We ran PBE0 on substitutional C on the N site (next to 4 Sc and 2 Y) in N₃Sc₂Y (Cmcm) (8.33% C) (remark: doubtful) and found that its net spin magnetisation per cell is 0.000 Bohr magnetons and its maximum site-projected spin moment is 0.000 Bohr magnetons.
When a free-standing 2D crystal of Bi₂GeTe₄ (R3̄m) (2 layers) is calculated with HSE06, the calculated bandgap energy is 1.0 eV. Experimentally, bulk Bi2GeTe4 (R-3m) has a band gap of 0.2 eV.
We ran GGA-PBEsol on Li₅Mg(112̄0) surface (P6̄m2) (7.7 Å film) and found that its E_surf is 0.6 J/m2.
We ran r2SCAN+D4 on neutral interstitial N in Ag (27-atom cell) (remark: doubtful: the k-mesh, or the interpolation on it, may be too coarse) and found that its electronic DOS in a window of about ±0.4 eV centered on the Fermi energy is 0.313 states/eV per atom.